| compound | space group | experiment | theory | remark | result |
|---|---|---|---|---|---|
| face-centered cubic Pt | - | a = 3.93 Å (fcc, 300 K) | r2SCAN | - | a 3.940 Å |
| KSbSe$_{2}$ | #2 | - | vdW-DF3-opt2 | - | a 6.413 Å; lattice parameter b 6.393 Å; c lattice constant 12.457 Å; α 99.35 °; β 99.21 °; γ 102.92 ° |
| InCl$_{3}$ | #12 | a = 6.415, b = 11.09, c = 6.292 Å (229.99 K, X-ray diffraction, on the paper's own axes) | rVV10 | - | a 6.498 Å; lattice parameter b 11.234 Å; c lattice constant 6.244 Å; β 109.92 ° |
| CuCrO2 | R-3m | a = 2.977, c = 17.111 Å (delafossite) | vdW-DF-cx | - | a 2.909 Å; c lattice constant 17.335 Å |
| Er$_{3}$Al$_{5}$O$_{12}$ garnet | - | a = 11.983 Å (295 K, diffraction) | PBE0 | - | a 11.931 Å |
| La$_{2}$Zr$_{2}$O$_{7}$ | #227 | a = 10.868 Å (pyrochlore, powder, XRD Rietveld refinement) | LAK | - | a 10.909 Å |
| RbAuI$_{3}$ | #12 | a = 13.447, b = 7.873, c = 8.767 Å (single crystal, 200 K, single-crystal X-ray diffraction, on the paper's own axes) | revPBE+D3 | - | a 13.640 Å; lattice parameter b 7.977 Å; c lattice constant 8.437 Å; β 120.59 ° |
| C15 HfZn$_{2}$ | - | a = 7.32 Å (diffraction) | HSE06 | - | a 7.364 Å |
| Hg7InS6Cl5 | P-1 | - | RPBE | it relaxed far from the starting structure | a 9.415 Å; lattice parameter b 12.790 Å; c lattice constant 15.336 Å; α 111.51 °; β 107.78 °; γ 77.53 ° |
| Na3Sn2ClF6 | R-3c | a = 5.741, c = 43.503 Å (296 K, X-ray diffraction) | MS2 | - | a 5.712 Å; c lattice constant 43.194 Å |
| Ba$_{5}$In$_{4}$Te$_{4}$S$_{7}$ | #44 | a = 4.376, b = 39.11, c = 7.345 Å (293 K, diffraction, on the paper's own axes) | RPBE | - | a 4.474 Å; lattice parameter b 40.705 Å; c lattice constant 7.608 Å |
| L12 LiAl$_{3}$ | - | a = 4.01 Å (δ' (L1_2), precipitate in Al-Li alloys) | PBE+D3 | - | a 3.963 Å |
| Cs2CuNbSe4 | Fddd | a = 5.804, b = 14.486, c = 25.418 Å (293 K, X-ray diffraction, on the paper's own axes) | r2SCAN-L | - | a 5.811 Å; lattice parameter b 14.790 Å; c lattice constant 25.856 Å |
| PrNi$_{5}$ | #191 | a = 4.948, c = 3.973 Å (CaCu5 type) | HSEsol | - | a 4.930 Å; c lattice constant 3.887 Å |
| Heusler Ni$_{2}$HfSn | - | a = 6.237 Å (AlCu2Mn type, powder) | PBE+D3 | - | a 6.219 Å |
| α-Ge | - | a = 5.658 Å (diamond, table headed low temperature) | r2SCAN+rVV10 | - | a 5.653 Å |
| orthorhombic CsPbBr3 | Pnma | a = 5.874 Å (perovskite, on the paper's own axes) | vdW-DF3-opt2 | it relaxed far from the starting structure | a 8.518 Å; lattice parameter b 11.757 Å; c lattice constant 7.785 Å |
| CoNb2O6 | Pbcn | a = 14.134, b = 5.702, c = 5.038 Å (orthorhombic columbite, 2.5 K, Pbcn setting, diffraction, on the paper's own axes) | BLYP | - | a 14.337 Å; lattice parameter b 5.858 Å; c lattice constant 5.122 Å |
| rock-salt CaTe | - | a = 6.34 Å (rock-salt, 298 K) | HSE06 | - | a 6.378 Å |
| full-Heusler Co$_{2}$FeGe | - | a = 5.743 Å (powder X-ray diffraction) | r2SCAN0 | - | a 5.696 Å |
| olivine Co$_{2}$SiO$_{4}$ | - | a = 10.3, b = 6.003, c = 4.782 Å (300 K, diffraction, on the paper's own axes) | r2SCAN0 | - | a 10.213 Å; lattice parameter b 5.983 Å; c lattice constant 4.765 Å |
| FeB-type YPt | #62 | - | r2SCAN | - | a 7.059 Å; lattice parameter b 4.504 Å; c lattice constant 5.550 Å |
| Li$_{2}$In$_{2}$SiSe$_{6}$ | #9 | a = 12.621, b = 7.379, c = 12.58 Å (single crystal, 296 K, single-crystal diffraction, on the paper's own axes) | PBE | - | a 12.859 Å; lattice parameter b 7.529 Å; c lattice constant 12.814 Å; β 109.80 ° |
| SiB6 | Pm-3m | a = 4.13 Å (diffraction) | PBE+D3 | D3 may have made this false | a 4.101 Å |
| Be$_{2}$C | #225 | a = 4.342 Å (fluorite type) | r2SCAN | - | a 4.327 Å |
| Pb$_{2}$O$_{3}$ | #14 | - | revTPSS | - | a 7.594 Å; lattice parameter b 5.694 Å; c lattice constant 7.861 Å; β 112.94 ° |
| ErCl$_{3}$ | #12 | - | vdW-DF-cx | - | a 6.742 Å; lattice parameter b 11.654 Å; c lattice constant 6.481 Å; β 110.22 ° |
| Cs$_{2}$Sb | #62 | a = 15.985, b = 6.319, c = 10.995 Å (diffraction, on the paper's own axes) | optB86b-vdW | - | a 15.966 Å; lattice parameter b 6.301 Å; c lattice constant 11.120 Å |
| InNbO4 | P2/c | a = 4.836, b = 5.771, c = 5.144 Å (powder X-ray diffraction, on the paper's own axes) | B3LYP | - | a 4.874 Å; lattice parameter b 5.859 Å; c lattice constant 5.195 Å; β 91.06 ° |
| CsIO$_{3}$ | #160 | a = 6.605 Å | optB86b-vdW | - | a 6.545 Å; c lattice constant 8.057 Å |
| scheelite-type LiGdF$_{4}$ | - | - | vdW-DF3-opt2 | - | a 5.218 Å; c lattice constant 10.971 Å |
| A15 Cr$_{3}$Ga | - | a = 4.645 Å (Cr3Si type) | PBEsol | - | a 4.535 Å |